Simulation summary

Hf1 O6 V1 Zr1 (P3m1) by GGA-PBEsol -> mass density 7.671 g/cm³, average nearest-neighbor distance 2.091 Å, a 3.507 Å, c lattice constant 8.468 Å, avg. NN distance at the V site (8 neighbors) 2.074 Å
O4 Ti1 V1 (Pc), shear strain of +3.38% between the [001] and [010] directions by r²SCAN -> density of states within about 0.4 eV of the Fermi energy 0.291 states/eV per atom, degree of spin polarisation around EF 99.46 %, largest on-site spin moment 1.093 Bohr magnetons
ordered MgS0.875Se0.125 (P3m1), +0.5% axial strain in the [0001] direction by HSE06@PBE -> calculated lowest direct bandgap 3.687 eV
AgYO2 (P63/mmc) by HSEsol -> calculated band gap 3.94 eV
Ga1 S4 V1 (Cmcm) by HSE -> calculated band gap 1.25 eV
anti-NiAs-type NbN, initial structure: P63/mmc by PW91 (remark: doubtful: it includes the strain energy of another functional's geometry) -> ΔEf -1.18 eV per atom; vs experiment: NbN (hexagonal): formation enthalpy -56.8 kcal/mol
S8 V3 W1 (Imm2), cell parameters taken from Mo3WS8 by DFT-LDA -> net magnetic moment μ 0.09 μ_B/atom
Co3 Fe8 Ni1 (Pm-3m) by SCAN (remark: doubtful: it includes the strain energy of another functional's geometry) -> ΔEf 0.40 eV per atom
MgSnO2 (Pm), at 5 GPa by PBE+D3(BJ) -> longest center-to-vertex distance in the O coordination polyhedron 2.291 Å, volume strain εV -9.410 %
Cu3 Ga3 Sn2 (P4mm) by r2SCAN+rVV10 -> density of states within about 0.2 eV of the Fermi energy 0.376 states/eV per atom
Ru3 Ta1 (Pm-3m), uniaxial ε_[110] = +1.5%, ε⊥ = 0 by GGA-PBEsol -> calculated band gap 0.00 eV
CsRbLu2Se4 (P-1), P-1 order by SevenNet-l3i5 (machine-learned potential) -> V/N 31.0 Å³ per atom
Sc2MnBiO6 (R3) by SevenNet-0 (machine-learned potential) (remark: without LO-TO splitting) -> highest Γ-point phonon frequency 593 cm⁻¹
AlB2-type ThNi2, cell parameters taken from ThCu2 by GGA-PBEsol -> average nearest-neighbor distance 2.684 Å, avg. NN distance at the Ni site (3 neighbors) 2.510 Å
Mg5 O6 Zn1 (C2/m), shear strain of +4.5% between the [001] and [010] directions by PET-OMAD-S (machine-learned potential) -> strain energy 5.130 meV atom⁻¹, shear stress τ 3.882 GPa
AuInSe2 (P3m1), on the lattice of AuInS2 by GGA-PBEsol -> average nearest-neighbor distance 2.483 Å, avg. NN distance at the Se site (4 neighbors) 2.523 Å
Se2 Zr1, ultrathin sheet, -1.2% uniaxial strain along the shortest lattice vector by PBE0@PBE -> ionization potential 6.18 eV
tetragonal SrRuO3 (I4/mcm) by MACE-MPA-0 (machine-learned potential) -> V/N 12.5 Å³ per atom; vs experiment: SrRuO3 (Pnma): volume 12.08 Å³/atom (diffraction)
B1 Sc1 Se3 (I-4m2), +3% (001) biaxial strain by GGA-PBE (remark: doubtful) -> density of states within about 0.2 eV of the Fermi energy 0.194 states/eV per atom
Ti2MoS4Se2, sheet by GGA-PBEsol -> average nearest-neighbor distance 2.427 Å, out-of-plane distance between the outermost atoms 3.281 Å, a 3.277 Å, unit cell dimension b 17.08 Å, avg. NN distance at the Ti site (6 neighbors) 2.450 Å
Bi1 Li2 Nb1 O6 (R-3), +0.5% (0001) biaxial strain by HSE06@PBE -> calculated lowest direct bandgap 2.928 eV
Bi1 Sb3 Se3 Te3 (R3m) by r2SCAN+rVV10 (remark: doubtful: it includes the strain energy of another functional's geometry) -> ΔEf -0.22 eV per atom
Ag1 As1 Hg1 Te3 (Cc) by GGA-PBE (remark: doubtful: it includes the strain energy of another functional's geometry) -> ΔEf -0.04 eV per atom
In1 N4 Sc2 Y1 (I4/mmm), -3% axial strain in the [110] direction by GGA-PBE -> minimum optical phonon frequency ω_min at the Γ point (imaginary modes negative) -70.44 cm⁻¹
ordered Hf0.5Zr0.5O2 (P2_1), -0.8% (100) biaxial strain by revPBE (remark: doubtful) -> hole effective mass mh* harmonically averaged over directions 2.286 m_e
InGa2AlS6 (Cm) by GGA-PBEsol -> V/N 20.2 Å³ per atom
Ba4Zr3MnO12 (P4/mmm) by PBE+U -> ΔEf -3.40 eV per atom
wurtzite CuI (P63mc) by GGA-PBE (remark: doubtful) -> ε∞ (isotropic average) 6.182, zero-frequency electronic refractive index (directional average) 2.486; vs experiment: CuI (F-43m): electronic permittivity 4.84, refractive index 2.346 (at 589 nm, 298 K)
Au1 P1 Sr2 (Cmcm) by PET-MAD-S 1.6 (machine-learned potential) (remark: without LO-TO splitting) -> highest Γ-point phonon frequency 268 cm⁻¹
LiAg3I4 (C2/m) by GGA-PBE (remark: without LO-TO splitting) -> highest Γ-point phonon frequency 200 cm⁻¹
Mo3 N4 Zr1 (Cmmm) by revPBE (remark: doubtful: it includes the strain energy of another functional's geometry) -> ΔEf -0.53 eV per atom
wurtzite InP, shear strain of +6.75% between the [11-20] and [1-100] directions by Vashishta (force field) (remark: without LO-TO splitting) -> highest Γ-point phonon frequency 352 cm⁻¹; vs experiment: unstrained InP (zinc blende, F-43m): highest zone-centre phonon 302 cm⁻¹ (confocal micro-Raman)